{"compound": "CaNiSi₂O₆ clinopyroxene", "method": "r2SCAN+U", "mean atomic volume [Å³/atom]": 10.9, "experiment": "volume = 10.89 Å³/atom (diffraction)"}
{"compound": "RhSnTe", "space_group": "P21/c", "method": "HSE06", "computed minimum vertical gap between the valence and conduction bands [eV]": 0.65}